Calculated properties

With r2SCAN meta-GGA, we obtain for C15 Be2Cu a shear modulus G of 141 GPa and a Young's modulus of 320 GPa.

With r2SCAN+U, we obtain for CoO4V [P43] a shear modulus G of 87 GPa and a Young's modulus of 225 GPa.

With r2SCAN meta-GGA, we obtain for Rb2Co2PtTe6 [P-31m] a shear modulus G of 21 GPa and a Young's modulus of 54 GPa.

Calculations on BaBiSnZn [I4/mmm] with r2SCAN+rVV10 yield a shear modulus G of 19 GPa and a Young's modulus of 49 GPa.

With r2SCAN meta-GGA, we obtain for TcTi2V [Fm-3m] a shear modulus G of 67 GPa and a Young's modulus of 176 GPa.

Calculations on Cu4NiY [P-6m2] with r2SCAN meta-GGA yield a shear modulus G of 55 GPa and a Young's modulus of 144 GPa.

With r2SCAN meta-GGA, we obtain for Ca4LaBiTa2O12 [R3] a shear modulus G of 55 GPa and a Young's modulus of 144 GPa.

With r2SCAN+rVV10, we obtain for DyKTe2 [R-3m] a shear modulus G of 21 GPa and a Young's modulus of 52 GPa.

Calculations on MoScTc7Zr3 [P3m1] with r2SCAN meta-GGA yield a shear modulus G of 33 GPa and a Young's modulus of 93 GPa.

When B2Sc (P6/mmm) is measured, the Young's modulus is 480 GPa (experiment quoted from Levchenko et al.). Calculations on AlB2-type B2Sc with r2SCAN meta-GGA yield a shear modulus G of 204 GPa and a Young's modulus of 455 GPa.

Calculations on La2O4Sr [I-42d] with r2SCAN meta-GGA yield a shear modulus G of 31 GPa and a Young's modulus of 84 GPa.

With r2SCAN meta-GGA, we obtain for N3Tb4Y [R-3m] a shear modulus G of 42 GPa and a Young's modulus of 109 GPa.

Calculations on ScOBr [Pnma] with r2SCAN+rVV10 yield a shear modulus G of 18.1 GPa and a Young's modulus of 45.1 GPa.

With DFT (PBEsol), we obtain for HfN4Sc3 [Pm-3m] a shear modulus G of 183 GPa and a Young's modulus of 436 GPa.

Calculations on C3GaY [P6/mmm] with r2SCAN meta-GGA yield a shear modulus G of 103 GPa and a Young's modulus of 249 GPa.

Calculations on InRb2Se4Tl [I-42m] with r2SCAN meta-GGA yield a shear modulus G of 13 GPa and a Young's modulus of 32 GPa.